## orthorhombic Ag3PS4 (silver tetrathiophosphate) (space group Pmn2_1)
HISS results
volume: 21.8 A^3/atom
expt.: volume = 21.32 Å³/atom (diffraction)

## rhombohedral ordered Cs0.5RbNa1.5Bi (space group R-3m)
HSE results
volume: 45.7 A^3/atom

## hexagonal Ta2W3CN4 (space group P-6m2)
PET-OMat-S (machine-learned potential) results
volume: 10.7 A^3/atom

## trigonal AlBP2 (space group P3m1), under 1.5 GPa pressure
r²SCAN results
volume: 15.7 A^3/atom

## MoRhPt (space group I4mm)
PET-OMAD-S (machine-learned potential) results
volume: 14.5 A^3/atom

## Mg3Pd6Ag2Au (space group C2/m)
r2SCAN+D3(BJ) results
volume: 15.5 A^3/atom

## rhombohedral Zn7S4Se3 (space group R3m)
DFT-LDA results
volume: 20.0 A^3/atom

## rhombohedral Li5H4F (space group R-3m)
vdW-DF2 results
volume: 8.2 A^3/atom

## hexagonal MgRhSi (space group P-62m)
PET-MAD-S 1.6 (machine-learned potential) results
volume: 15.1 A^3/atom

## trigonal Ga6P3AsSb2 (space group P3m1)
PET-OMAD-S (machine-learned potential) results
volume: 23.1 A^3/atom

## orthorhombic AlTi (space group Cmme)
DFT-LDA results
volume: 15.7 A^3/atom

## cubic Ca6SnO8 (space group Fm-3m), under 3 GPa pressure
r²SCAN results
volume: 14.1 A^3/atom